Compound  Symmetry  Case  Method  Remark  Result  experiment
Al2 Co1 Ta1  #123  -  RPBE  -  density of states within about 0.2 eV of the Fermi energy 0.670 states/eV per atom; average band velocity magnitude at EF 3.832 10⁵ m/s  -
S2 Se2 Sn1 V1  #156  -  PBE  -  net magnetization 0.2 μB/atom  -
Mo1 S4 W1  #187  under 1.5 GPa pressure  PBE+D3(BJ)  -  lowest zone-centre optic mode frequency (negative when imaginary) 38.02 cm⁻¹; average electronic part of the relative permittivity 12.57; polarization-averaged long-wavelength refractive index 3.546  -
Cd3 Te4 Zn1  #215  under uniaxial strain of -2.4% in the [110] direction  MACE-MPA-0 (machine-learned potential)  -  V/N 35 Å³ per atom  -
CoNiSi4  C2/m  -4.5% biaxial strain in the (010) plane  LDA  -  V/N 12 Å³ per atom  -
La1 Li1 O7 V2  #119  -  PET-OMat-S (machine-learned potential)  -  V/N 12 Å³ per atom  -
Hf1 O6 Si1 Zn2  #146  -  PBEsol  -  V/N 10 Å³ per atom  -
Ge2 Sb1 Sc1 Te5  #156  -2.4% (0001) biaxial strain, out-of-plane dimension fixed  B3LYP  doubtful: it includes the strain energy of another functional's geometry  strain energy Es 23.14 meV per atom  -
Co3 Ni1 Si8  #221  under 16 GPa pressure  PBEsol  -  cell parameter a 5.210 Å; ρ 5.404 g/cc; ⟨dNN⟩ 2.253 Å; minimum distance from Ni to its nearest neighbors 2.270 Å; distance from Ni to its farthest first-shell neighbor 2.270 Å; relative volume change -6.933 %  -
F18 Mn2 Na6 Ti1  #164  -  PBE+U  -  net magnetization 0.2 μB/atom  -
Hf1 O4 Zr1  #7  ε_biax = +1.5% in the (001) plane  PBE  -  strain energy Es 5.952 meV per atom; mean in-plane normal stress in the tension-positive convention 5.535 GPa  -
As1 Br1 Sn2  #38  -  rVV10  -  distance from Sn to its farthest first-shell neighbor 3.197 Å  -
La1 O8 Ta2 Y1  #5  -  HSE06@PBE  -  theoretical bandgap 5.9 eV  -
FeCo2NiB4  Pm  at 4 GPa  PBE  -  cell parameter a 3.918 Å; cell parameter along the b axis 3.039 Å; unit cell dimension c 5.185 Å; ρ 7.414 g/cc; ⟨dNN⟩ 1.952 Å; minimum distance from Fe to its nearest neighbors 2.078 Å  -
rutile-type CoF2  -  under +4.5% shear between [100] and [001]  PBEsol  -  net magnetization 1.0 μB/atom  -
Bi1 O4 Sb1  #65  under uniaxial strain of +0.8% in the [001] direction  CHGNet 0.3.0 (machine-learned potential)  -  strain energy Es 0.392 meV per atom; uniaxial normal stress (compression negative) 1.278 GPa  -
In1 Li1 S2  #33  -  r²SCAN  -  lowest zone-centre optic mode frequency (negative when imaginary) 56.46 cm⁻¹; average electronic part of the relative permittivity 4.584; polarization-averaged long-wavelength refractive index 2.141  refractive index 2.1115 (single crystal, at 1600 nm, least principal value, as-grown)
Sn3Si5  Amm2  -  PBEsol  -  cell parameter a 4.071 Å; cell parameter along the b axis 8.291 Å; unit cell dimension c 11.80 Å; ρ 4.140 g/cc; ⟨dNN⟩ 2.466 Å  -
CuAu-ordered GaInP2  -  -  MACE-MPA-0 (machine-learned potential)  without LO-TO splitting  highest-frequency Γ mode without LO–TO splitting 326 cm⁻¹  GaInP2 (alloy, F-43m): highest zone-centre phonon 372 cm⁻¹ (infrared transmission)
Co1 Ni1 Pd2  #187  -  PBEsol  doubtful  unit cell dimension c 8.350 Å  -
Ga4 N3 P1  #156  -  GFN1-xTB (tight binding)  -  V/N 16 Å³ per atom  -
Pd1 Te2  #205  -  r²SCAN  doubtful: differences from other cells or methods may come from unequal k-meshes, smearings or other settings  B0 76 GPa  Pd1 Te2 (trigonal layered CdI2-type, P-3m1): bulk modulus 62.9 GPa (powder, 300 K, high-pressure XRD)
PbV2SnO6  Fm-3m  -  PBE  -  net magnetization 0.1 μB/atom  -
Hf1 S2 Se6 Sn3  #156  ε_biax = +1.6% in the (0001) plane  PBE+D3(BJ)  -  electron effective mass 0.42 m0  -